DFT results

Na$_2$CdSnTe$_4$ (space group I$\bar{4}$) by r2SCAN → ΔH$_f$ -0.65 eV/atom
pseudobrookite MgTi$_2$O$_5$ by rigid-ion Morse (force field) (remark: without LO-TO splitting) → ω$_{max}$(Γ) 857 cm-1; vs expt.: highest zone-centre phonon = 784 cm⁻¹ (at room temperature, by Raman spectroscopy, on a powder)
In$_4$BPSb$_4$ (space group R3m) by PBEsol → G$_{VRH}$ 22.30 GPa, E$_{Hill}$ 58.37 GPa, single-crystal elastic constant C11 76.78 GPa, single-crystal elastic constant C12 36.13 GPa, single-crystal elastic constant C13 32.29 GPa, single-crystal elastic constant C33 106.9 GPa
Ge5Si7 (space group P3m1) by PBEsol → ΔH$_f$ 0.02 eV/atom
ScIr2CuB2 (space group Cmmm) by PBEsol → K$_0$ 223 GPa
ZnO by PBEsol → density ρ 5.697 g cm⁻³, average distance from each atom to its closest neighbor 1.973 Å, length of lattice vector a 3.238 Å, c-axis lattice parameter 5.226 Å, minimum distance from Zn to any other atom 1.973 Å; vs expt.: density = 5.606 g/cm³ (zincite), a = 3.249, c = 5.206 Å
GdCuO$_2$ (space group P6$_3$/mmc), -3% biaxial strain in the (0001) plane, other dimensions held by HSE06 → largest atomic spin magnetic moment 6.921 μ_B, strain energy 24.11 meV per atom, avg. in-plane stress (+ = tension) -8.507 GPa
Be$_2$Zn$_3$SSe$_4$ (space group R3m), at 2 GPa by r2SCAN → length of lattice vector a 3.791 Å, c-axis lattice parameter 46.70 Å, density ρ 4.817 g cm⁻³, average distance from each atom to its closest neighbor 2.281 Å, shortest Be–X distance (X in the first shell) 2.204 Å, distance from beryllium to the furthest atom in its first coordination sphere 2.293 Å
K$_2$Li$_2$TiSe$_4$ (space group C222) by SevenNet-0 (machine-learned potential) → cell volume per atom 28.1 A^3/atom
Cd2SnSiN4 (space group I-4) by PBEsol (remark: without LO-TO splitting) → ω$_{max}$(Γ) 788 cm-1
NbOsBi (space group F$\bar{4}$3m), on the lattice of NbOsSb by PBEsol → lowest optical-branch frequency at the BZ center (negative for an imaginary mode) 178.1 cm-1
CdHg5S2Se4 (space group P1), +1% biaxial strain in the (001) plane, other dimensions held by CAM-B3LYP → calculated electronic band gap 2.42 eV
CuBr$_3$ (space group R$\bar{3}$m), on the lattice of AgBr3 by HSE06 → calculated electronic band gap 1.17 eV
AgCdICl$_2$ (space group Cm) by LDA → ΔH$_f$ -0.86 eV/atom
Mg3Cu3S4Te2 (space group P3m1), at 4 GPa by PBEsol+DMFT → largest lasting magnetic moment of any d shell in the paramagnetic regime 0.031 μ_B, max. instantaneous d moment 0.442 μ_B, ratio of the quasiparticle effective mass to the band mass 1.013
Zn3STe2 (space group Cc) by PET-OMAD-S (machine-learned potential) → ΔH$_f$ -0.51 eV/atom